W3Co20B6 (No. 225) by DFT (PBE) => mean atomic volume 9.9 Å³ per atom
Sc2Zn2CP2 (No. 187), biaxially strained by -2.4% in the (0001) plane by PET-MAD-S 1.6 (machine-learned potential) => mean atomic volume 16.3 Å³ per atom
SnSi7C8 (P3m1), -0.8% biaxial strain in the (0001) plane by r2SCAN meta-GGA => mean atomic volume 10.8 Å³ per atom
SiO2 (No. 227), uniaxial [001] strain of -2.4% by Vashishta (force field) => mean atomic volume 17.1 Å³ per atom; vs measured: unstrained SiO2 (Fd-3m): volume = 15.04 Å³/atom (diffraction)
TaWNi6 (No. 187) by EAM (force field) => mean atomic volume 11.8 Å³ per atom
SnGeSeTe (Pm) by rVV10 => mean atomic volume 29.6 Å³ per atom
ScInN2 (No. 156) by DFT (PBE) => mean atomic volume 15.4 Å³ per atom
SrCa3F8 (Pm-3m), +2% uniaxial strain along [111] by DFT (PBEsol) => mean atomic volume 14.1 Å³ per atom
MoTi2Si6 (No. 164), at p = 5 GPa by MACE-MPA-0 (machine-learned potential) => mean atomic volume 14.8 Å³ per atom
1T-SnSSe, P3m1 ordering, 50% unlike pairs by PET-OMat-S+D3(BJ) (machine-learned potential) => mean atomic volume 24.3 Å³ per atom
InN (F-43m) by SevenNet-l3i5+D3(BJ) (machine-learned potential) => mean atomic volume 15.9 Å³ per atom; vs measured: InN (P63mc): volume = 15.39 Å³/atom (diffraction)
CoAl (P-3m1) by MACE-MPA-0 (machine-learned potential) => mean atomic volume 12.8 Å³ per atom
Si8C5Ge3 (No. 8), uniaxial [001] strain of -2.4% by PET-OMat-S (machine-learned potential) => mean atomic volume 13.7 Å³ per atom
LaYGeI2 (No. 160), biaxially strained by +2% in the (0001) plane by PET-OMAD-S+D3(BJ) (machine-learned potential) => mean atomic volume 32.1 Å³ per atom
ZrTe2 (Cmc21) by DFT-LDA => mean atomic volume 29.2 Å³ per atom
hcp Ir (No. 194) by PET-MAD-S 1.6 (machine-learned potential) => mean atomic volume 14.4 Å³ per atom; vs measured: Ir (Fm-3m): volume = 14.15 Å³/atom (diffraction)
Au2MgGeS4 (No. 121) by MACE-MPA-0 (machine-learned potential) => mean atomic volume 22.6 Å³ per atom
TaNbC (P3m1) by DFT-LDA => mean atomic volume 13.5 Å³ per atom
SnNbS2Se2 (No. 156) by r2SCAN+D3(BJ) => mean atomic volume 22.3 Å³ per atom
Zr3VC4 (Pm-3m), -2% biaxial strain in the (110) plane by DFT (PBEsol) => mean atomic volume 11.5 Å³ per atom
TiMo2 (No. 164) by DFT (PBE) => mean atomic volume 15.8 Å³ per atom
RuIn3 (No. 136), uniaxial [110] strain of +1.5% by DFT (PBE) => mean atomic volume 23.3 Å³ per atom
Ru2PtNi9 (No. 123) by DFT (PBE) => mean atomic volume 11.9 Å³ per atom
MoNbN2 (No. 187), uniaxial [0001] strain of +1.6% by PET-OMat-S (machine-learned potential) => mean atomic volume 10.5 Å³ per atom